Calculated properties

| Crystal | Symmetry | System | Functional | Remark | Result | experiment |
|---|---|---|---|---|---|---|
| Sn3S5Se | P3m1, no. 156 | at a pressure of 1.5 GPa | PBE+D3(BJ) | doubtful | hole mass (harmonic mean over directions) 0.704 m_e | - |
| scandium indium oxide (ScInO3) | R32, no. 155 | - | DFT (r2SCAN) | - | formation energy -2.8 eV/atom | - |
| MoW | Pm-3m | on the lattice of NbW | DFT-PBEsol | doubtful | mean Fermi velocity 5.329 10⁵ m/s | - |
| Fe3C (iron carbide) | Pnma, no. 62 | ε_biax = -0.8% in the (001) plane | DFT-PBEsol | - | lattice constant a 4.911 Å; lattice constant b 6.614 Å; lattice constant c 4.418 Å; density 8.310 g/cm³; mean distance to the nearest neighbour 1.949 Å; shortest distance from Fe to its first shell of neighbours 1.939 Å | Fe3C (oP16, Pnma): a = 5.09 Å (on the paper's own axes); unstrained Fe3C (orthorhombic, Pnma): density 7.67 g/cm³ |
| cubic STO | - | - | PET-OMat-S (machine-learned potential) | without LO-TO splitting | highest zone-center phonon 509 cm-1 | highest zone-centre phonon 546 cm⁻¹ (cubic perovskite, earlier experimental reports) |
| Al-Ga-Bi compound Al3GaBi4 | P-43m, no. 215 | ε_biax = -0.5% in the (001) plane | DFT-PBEsol | - | volume 32 Å³/atom | - |
| Cr2Te3 (chromium(III) telluride) | R-3, no. 148 | ε_biax = +0.5% in the (11-20) plane | DFT-PBEsol | - | magnetic moment 1.2 μB/atom | unstrained Cr2Te3 (P-31c): net moment 0.8 μB/atom (from magnetisation measurements) |
| LuYAl2O6 | P4/mmm | at 8 GPa | WC | - | electron effective mass 0.44 m_e | - |
| K2BrI | P4/mmm, no. 123 | - | DFT-PBE | - | bulk modulus 12 GPa | - |
| ScBN2 | Amm2, no. 38 | - | r²SCAN+rVV10 | - | calculated band gap 0.0 eV | - |
| MoW2Ge3Si3 | I4mm, no. 107 | ε_biax = +1% in the (001) plane | DFT (r2SCAN) | - | strain normal to the (001) plane -0.370 % | - |
| MnK2C2O6 | Fdd2, no. 43 | - | DFT (r2SCAN) | - | magnetic moment 0.0 μB/atom | - |
| Al2AsSb | P-4m2 | +1% uniaxial strain along [110] | hybrid DFT (HSE06) | - | calculated smallest direct gap 1.401 eV | - |
| cadmium manganese telluride (CdMnTe2) | Cm, no. 8 | - | DFT (r2SCAN) | - | largest spin moment on one atom 4.220 μB | - |
| magnesium zinc oxide (Mg3Zn5O8) | Pm, no. 6 | Pm ordered phase, 42% dissimilar pairs | SevenNet-l3i5 (machine-learned potential) | - | formation energy -1.9 eV/atom | - |
| GeSi5C6 | P31m | -0.5% biaxial strain in the (10-10) plane | DFT (LDA) | - | hole mass (harmonic mean over directions) 0.720 m_e; energy relative to the unstrained cell 0.921 meV/atom; mean in-plane stress, positive in tension -2.884 GPa | - |
| scandium aluminum nitride (ScAl5N6) | C2/m, no. 12 | -1% [010] uniaxial strain | DFT-PBEsol | - | calculated band gap 2.5 eV | - |
| CdBaPF | P4/nmm, no. 129 | +4.5% biaxial (001) strain at constant perpendicular cell length | DFT (LDA) | - | lowest optical phonon at the zone centre (negative if imaginary) 45.91 cm⁻¹ | - |
| Zn5Se2Te3 | R3m, no. 160 | - | hybrid DFT (HSE06) | - | calculated band gap 1.4 eV | - |
| K3LiCr2O8 | P-3m1 | - | DFT-PBE | - | lowest optical phonon at the zone centre (negative if imaginary) 26.24 cm⁻¹ | - |
| Fe-Rh-Co compound Fe2RhCo | Cmmm, no. 65 | - | MACE-MPA-0 (machine-learned potential) | - | formation energy 0.0 eV/atom | - |
| SrCa2F6 | I4/mmm | +2% biaxial strain in the (001) plane | DFT-PBE | - | strain normal to the (001) plane -1.060 % | - |
| indium aluminum oxide (InAlO3) | R32, no. 155 | - | DFT-PBEsol | - | lowest optical phonon at the zone centre (negative if imaginary) 149.2 cm⁻¹ | - |
| zirconium niobium tungsten carbide (Zr2NbWC4) | C2/m, no. 12 | -1.2% [100] uniaxial strain | DFT (r2SCAN) | - | density of states within about 0.2 eV of the Fermi level 0.332 states/eV per atom; energy relative to the unstrained cell 2.559 meV/atom; uniaxial stress, positive in tension -5.528 GPa | - |